Formula, Space group, System, expt., Functional, Remark, Result
Pt7I8Br6, P1, -, -, r²SCAN, -, volume 33 Å³ per atom
Be4AsTe3, "I-42m, no. 121", spin-orbit: if heavy, -, "the bands' velocities (r2SCAN, with PBEsol's spin-orbit correction)", -, plasma energy in r2SCAN 3.35 eV
Na3CaFe2(PO4)3, C2/c, -, -, "HSE06, on the structure from r2SCAN+U", -, electronic permittivity 2.68
AgCuInGaTe4, "I-4, no. 82", -, -, r2SCAN+rVV10, -, density 6.00 g/cm³; energy above competing phases 5 meV/atom; cohesive energy 3.19 eV/atom
NbMoO4, "I41md, no. 109", -, -, r2SCAN+U, without LO-TO splitting, top optical phonon 786 cm⁻¹
RbAlTe2, "I4/mcm, no. 140", -, -, HSE, -, calculated least direct gap 2.72 eV
ZnAsP, Pna21, -, -, r2SCANh, without LO-TO splitting, top optical phonon 398 cm⁻¹
Ge3TeSe2, "P3m1, no. 156", -, -, r2SCAN+rVV10, -, volume 24 Å³ per atom
CuCdPt2O6, "Cmmm, no. 65", -, -, r2SCAN+rVV10, -, energy of formation -0.9 eV per atom
Lu2Sc6MgIr9, "R-3, no. 148", -, -, "phonons alone in r2SCAN, at 300 K", -, mean free path of electrons at 300 K in r2SCAN 80.2 nm
PbZnF6, R-3, -, volume 13.86 Å³/atom (diffraction), r²SCAN, -, volume 14 Å³ per atom
Ba3Sn2SbO9, "P-3m1, no. 164", (01-11) surface plane, -, r²SCAN, -, surface energy 0.9 J/m²
NaLiZnTe2, "P3m1, no. 156", -, -, r²SCAN, -, energy of formation -0.9 eV per atom
CsIn2SbAs, "Pmmn, no. 59", spin-orbit: if heavy, -, "Ziman's formula (on r2SCAN's electron-phonon coupling, with PBEsol's spin-orbit correction)", -, "rise of the phonon-limited resistivity with temperature at 300 K in r2SCAN, with any correction for spin-orbit coupling 0.340 % per K"
LuMo5ReSe2S6, "P1, no. 1", -, -, r²SCAN, -, volume 19 Å³ per atom
MgPo (magnesium polonide), "F-43m, no. 216", "temperature: 300, mass of: Mg, mass: 209.0", -, "Boltzmann equation in r2SCAN, with Mg's mass set to 209", -, "share of the lattice thermal conductivity that is tunnelling between modes at 300 K by the Boltzmann equation in r2SCAN, with one element's mass changed 1.09 %; share of the heat-carrying phonons' scattering that is by four-phonon collisions at 300 K by the Boltzmann equation in r2SCAN, with one element's mass changed 21.7 %; free path beyond which half of the heat is carried at 300 K by the Boltzmann equation in r2SCAN, with one element's mass changed 145.4 nm; lattice thermal conductivity along a at 300 K by the Boltzmann equation in r2SCAN, with one element's mass changed 4.93 W/(m K); lattice thermal conductivity along b at 300 K by the Boltzmann equation in r2SCAN, with one element's mass changed 4.93 W/(m K); lattice thermal conductivity along c at 300 K by the Boltzmann equation in r2SCAN, with one element's mass changed 4.93 W/(m K)"
LiAgCl2, "R-3m, no. 166", -, -, DD-RSH-CAM with spin-orbit coupling, -, calculated band gap 5.8 eV
In2SnO5, "Cmcm, no. 63", -, -, r²SCAN, -, energy of formation -1.8 eV per atom
Tc4Os4CN, "R-3m, no. 166", -, -, r²SCAN, -, shear modulus 229 GPa; Young's modulus 575 GPa
Ti3Ta2Ge3, P63/mcm, -, -, r²SCAN, -, "highest zone-centre line's slope with pressure 3.50 cm⁻¹ per GPa; highest zone-centre line's Grüneisen parameter 1.68; highest Raman-active line's slope with pressure 3.39 cm⁻¹ per GPa; least Grüneisen parameter of a zone-centre line above 50 cm⁻¹ 0.09; bulk modulus under hydrostatic pressure 156 GPa; highest vibration at Γ, without the longitudinal shift 327 cm⁻¹"
CaSn5, "P-3m1, no. 164", -, -, r²SCAN, -, energy of formation -0.1 eV per atom
orthorhombic perovskite lanthanum indate, -, "wavelength: 213, thickness: 1200, diameter: 40, bias: 3, gap: HSE06, bands: semilocal", -, "a photodiode's simulation (drift-diffusion, with HSE06's gap and AMSET on r2SCAN's bands)", -, photodiode bandwidth 7.35 GHz; quantum efficiency at 213 nm 100 %; bandwidth-efficiency product 7.35 GHz; saturation current density 1791.2 A/cm²
Zn2AlPN4, "I-4, no. 82", temperature: 300, -, Boltzmann equation in r2SCAN, -, "mean lattice thermal conductivity at 300 K by the Boltzmann equation in r2SCAN 41.34 W/(m K); lattice thermal conductivity in r2SCAN at 300 K in the worst direction 39.0 W/(m K); ratio of the best direction's lattice thermal conductivity to the worst's at 300 K by the Boltzmann equation in r2SCAN 1.18; mean width of the phonons, as a share of their frequency, at 300 K by the Boltzmann equation in r2SCAN 0.63 %; share of the lattice thermal conductivity that is tunnelling between modes at 300 K by the Boltzmann equation in r2SCAN 0.34 %"
CdTe2, "Pa-3, no. 205", temperature: 300, -, r²SCAN, -, lattice thermal conductivity along c at 300 K by the Boltzmann equation in r2SCAN 0.71 W/(m K)